* CuPuO2(OH)4·2H2O (P1): r2SCAN+rVV10 average volume per atom 8 A^3/atom
* FeRe2O8 (C2/m): r2SCAN+rVV10 enthalpy of formation -1.7 eV per atom
* Ba3Cd2As4 (C2/m): DFT (r2SCAN) average volume per atom 30 A^3/atom [experiment: volume = 29.56 Å³/atom (296 K, diffraction)]
* Cd(BF4)2 (I4/m): r2SCAN0 magnetization M 0.0 Bohr magnetons per atom
* Lu2CI2 (R-3m): r2SCAN+rVV10 average volume per atom 25 A^3/atom
* InSbSe3 (Pnma): r2SCAN+rVV10 theoretical density 5.80 g cm⁻³, formation energy ΔE_cp relative to the most competing phases -10 meV atom⁻¹, atomization energy per atom 3.20 eV per atom [experiment: InSbSe3 (α, orthorhombic): density = 6.07 g/cm³]
* Mn2Rh4AlGe (P4/nmm): DFT (r2SCAN) enthalpy of formation -0.7 eV per atom
* EuB4O7 (Pmn21): DFT (r2SCAN) enthalpy of formation -2.8 eV per atom
* La2NiCuZn4 (Amm2): DFT (PBE) calculated band gap 0.0 eV
* Ti2SiO6 (C2): hybrid DFT (HSE06) enthalpy of formation -3.0 eV per atom
* Tl2Bi5O12 (P-1): DFT (r2SCAN) average volume per atom 15 A^3/atom
* Li4CrO4 (Cmcm): DFT (r2SCAN) average volume per atom 10 A^3/atom
* YFe2H6 (P4/nmm): DFT (r2SCAN) enthalpy of formation -0.2 eV per atom
* SrInSiH (P3m1): r2SCANh magnetization M 0.0 Bohr magnetons per atom
* CaGdAgS3 (C2/m): r2SCAN+rVV10 enthalpy of formation -1.8 eV per atom
* EuSbO4 (C2/c): DFT (r2SCAN) enthalpy of formation -2.2 eV per atom